* BeZn2S2Se [P3m1], (11-20) surface plane, film thickness 7.5 Å: r2SCAN ionization energy 6.20 eV
* cubic CsPbCl3: PBE density 3.944 g/cm³, mean distance to the nearest neighbour 3.101 Å, lattice constant a 5.728 Å, mean distance from Cl to its 2 nearest neighbours 2.864 Å; vs experiment: density = 4.168 g/cm³ (cubic perovskite, 323 K, X-ray), a = 5.61 Å (cubic perovskite)
* orthorhombic PtSi: optB88-vdW (remark: doubtful: it includes the strain energy of another functional's geometry) energy of formation -0.54 eV/atom; vs experiment: formation enthalpy = -120 kJ/mol (298.15 K)
* WMoTe4 [Pmmn], sheet, 2 layers: rVV10 computed smallest direct gap 0.967 eV